{"compound": "SnSi", "space_group": "P63/mmc", "method": "MACE-MPA-0 (machine-learned potential)", "atomic volume [Å^3/atom]": 27.4}
{"compound": "(101) ZnRh3Cr2 surface", "space_group": "P4/mmm", "system": "film thickness 5.7 Å", "method": "GGA-PBEsol", "average nearest-neighbour interatomic distance [Å]": 2.494, "height difference between the highest and lowest nuclei in the film [Å]": 4.588, "minimum interatomic distance [Å]": 2.424}
{"compound": "(110) dilithium oxide surface", "space_group": "P42/mnm", "system": "film thickness 12.1 Å", "method": "LDA", "theoretical bandgap [eV]": 2.20, "measured": "bulk Li2O (Fm-3m): band gap 8.0 eV"}
{"compound": "silver selenogallate", "space_group": "Pna21", "method": "r2SCAN+SOC", "theoretical bandgap [eV]": 0.90, "measured": "AgGaSe2 (Pna21): band gap 1.83 eV (nanostructure, UV-vis absorption edge extrapolation)"}
{"compound": "Ga5IrZr3", "space_group": "P31m", "system": "neutral gallium vacancy (12-fold site), 27 atoms per supercell", "method": "r²SCAN", "average outward movement of the atoms coordinating the defect site [Å]": -0.045, "maximum host-atom displacement [Å]": 0.178}
{"compound": "TaNb3Ru4", "space_group": "P4/mmm", "method": "PET-OMAD-S (machine-learned potential)", "heat of formation [eV per atom]": -0.21}
{"compound": "Hf2S3Te", "space_group": "C2/m", "method": "HISS+SOC", "theoretical direct band gap [eV]": 0.829}
{"compound": "AlGa5NP5", "space_group": "Pm", "system": "neutral phosphorus-on-gallium antisite (site 4 of 5), 24-atom simulation cell, with respect to the elemental phases", "method": "PET-OMat-S (machine-learned potential)", "ΔE_f [eV]": 2.29}